First-principles data

crystal  symmetry  case  functional  remark  result  experimental value
Ge3C  P-4m2  -  DFT (LDA)  -  V/N 16.5 Å³/atom  -
germanane (germanium monohydride)  P-3m1  -  rev-vdW-DF2  doubtful: two programs disagree under rev-vdW-DF2  V/N 17.7 Å³/atom  -
NaTlGeF6  F-43m  -  DFT (PBE)  -  computed band gap 5.00 eV  -
MnRhAsBi  P3m1  -  SCAN  -  magnetic moment 1.07 μ_B/atom  -
KBiO2  P4mm  -  hybrid DFT (HSE06)  -  computed minimum vertical band gap 1.925 eV  -
MgSbBiS  P4/nmm  pressurized to 3 GPa  DFT (r2SCAN)  -  mean density of states in a window of roughly ±0.2 eV centred on EF 0.131 states/eV per atom  -
Zn4MnS5  P3m1  -2.4% (11-20) biaxial strain, out-of-plane dimension fixed  DFT (PBEsol)  -  magnetic moment 0.50 μ_B/atom  -
CuRh  Pmmn  -  DFT (PBE)  -  V/N 13.3 Å³/atom  -
AlPtMo6  Pm-3  uniaxial strain ε = +1.5% along [111]  MACE-MPA-0 (machine-learned potential)  -  total energy per atom referenced to zero strain 2.064 meV/atom; uniaxial tensile stress (negative in compression) 2.824 GPa  -
AsMnO3  I4mm  lattice fixed to that of SbMnO3  rev-vdW-DF2  -  mean density of states in a window of roughly ±0.4 eV centred on EF 0.279 states/eV per atom; spin polarization P close to the Fermi level 71.90 %; maximum site-projected spin moment 4.003 Bohr magnetons  -
ZnPbI4  P3m1  -  DFT (PBEsol)  -  hole effective mass (harmonic mean over directions) 0.777 mₑ  -
Ta2SnPtSe8  P3m1  -  DFT (PBE)  -  mean density of states in a window of roughly ±0.4 eV centred on EF 0.330 states/eV per atom  -
GeSi2N4  P21/m  -1% biaxial strain in the (001) plane  DFT (PBEsol)  -  computed minimum vertical band gap 3.720 eV  -
C11b niobium disilicide  I4/mmm  -  DFT (PBEsol)  -  crystal density 5.705 g/cm3; average nearest-neighbour interatomic distance 2.669 angstrom; a-axis length 3.254 angstrom; c-axis length 8.196 angstrom; average Nb-site bond length (10 nearest neighbors) 2.690 angstrom  NbSi2 (hexagonal, P6222): density 5.7 g/cm³ (298 K)
diindium tritelluride  I41/amd  -  PET-OMat-S (machine-learned potential)  doubtful: it includes the strain energy of another functional's geometry  formation energy -0.14 eV per atom  In2Te3 (F-43m): formation enthalpy -45.8 kcal/mol (298 K)
Ga2SeS  -  ultrathin sheet  DFT (PBEsol)  doubtful  E_vac − E_CBM 3.86 eV  -
CoMnV2As2  R3m  -4.5% (11-20) biaxial strain, out-of-plane dimension fixed  HSEsol  -  computed minimum vertical band gap 0.970 eV  -
rock-salt barium selenide  Fm-3m  pressurized to 1 GPa  GW (G₀W₀@LDA)  -  computed minimum vertical band gap 3.010 eV  BaSe (NaCl type, Fm-3m) at ambient pressure: smallest direct gap 3.66 eV (single crystal, 2 K, direct gap at X point)
Ga6N3P2As  P3m1  -1.2% biaxial strain in the (0001) plane  DFT (r2SCAN)  -  V/N 15.7 Å³/atom  -
RhRu2  Cmcm  -  DFT (PBE)  -  mean density of states in a window of roughly ±0.2 eV centred on EF 0.831 states/eV per atom  -
mercury gallium telluride  I-4  -  r²SCAN+rVV10  -  computed minimum vertical band gap 0.969 eV  -
TiMg2GeO6  R3  +1.2% (0001) biaxial strain  MACE-MPA-0+D3(BJ) (machine-learned potential)  -  total energy per atom referenced to zero strain 3.635 meV/atom; mean biaxial stress (tension positive) 4.739 GPa  -
In4Co2Dy5  Pbam  -  DFT (PBE)  -  V/N 23.3 Å³/atom  -
rock-salt niobium monocarbide  Fm-3m  -  WC  -  mean density of states in a window of roughly ±0.2 eV centred on EF 0.363 states/eV per atom; Fermi velocity averaged over the Fermi surface 8.156 10⁵ m/s; Voigt–Reuss–Hill shear modulus 211.4 GPa; Young's modulus (Voigt–Reuss–Hill average) 519.1 GPa; second-order elastic constant C11 701.0 GPa; second-order elastic constant C12 126.3 GPa  shear modulus 198 GPa (room-temperature experiment of Brown et al. 1966), Young's modulus 455 GPa (nanoindentation), C11 620 GPa (rock salt, single crystal), C12 200 GPa (rock salt, single crystal)
AlGaN2  P3m1  +2.4% (0001) biaxial strain  DFT (PBE)  -  a-axis length 3.242 angstrom; c-axis length 15.38 angstrom; crystal density 4.438 g/cm3; average nearest-neighbour interatomic distance 1.939 angstrom; shortest bond length from Ga to its first coordination sphere 1.972 angstrom; longest Ga–neighbour distance in the first coordination sphere 1.987 angstrom  -
IrSi  Pm-3m  on the lattice of CoSi  DFT (PBE)  -  mean density of states in a window of roughly ±0.2 eV centred on EF 0.961 states/eV per atom  -
FeSi-type AlPt  -  pressurized to 8 GPa  DFT (PBE)  doubtful  mean density of states in a window of roughly ±0.2 eV centred on EF 0.157 states/eV per atom  -
KSrCO3F  P-6m2  +0.75% uniaxial strain along [0001]  DFT (PBE)  -  computed band gap 4.17 eV  unstrained KSrCO3F (P-6m2): optical gap 6.36 eV (single crystal, UV transmission cut-off wavelength)
NbZrN2  P-1  -  rev-vdW-DF2  doubtful: it includes the strain energy of another functional's geometry  configurational energy (Pmma ordering taken as zero) -22.13 meV/atom  -
lutetium oxybromide  P4/nmm  -  LAK  -  computed band gap 5.11 eV  -
La2Sc2InGa2N7  Imm2  -  PET-OMAD-S (machine-learned potential)  -  formation energy -0.81 eV per atom  -
rock-salt lithium bromide  -  -  GW (G₀W₀@PBE)  -  computed minimum vertical band gap 7.450 eV  band gap 7.6 eV (NaCl structure)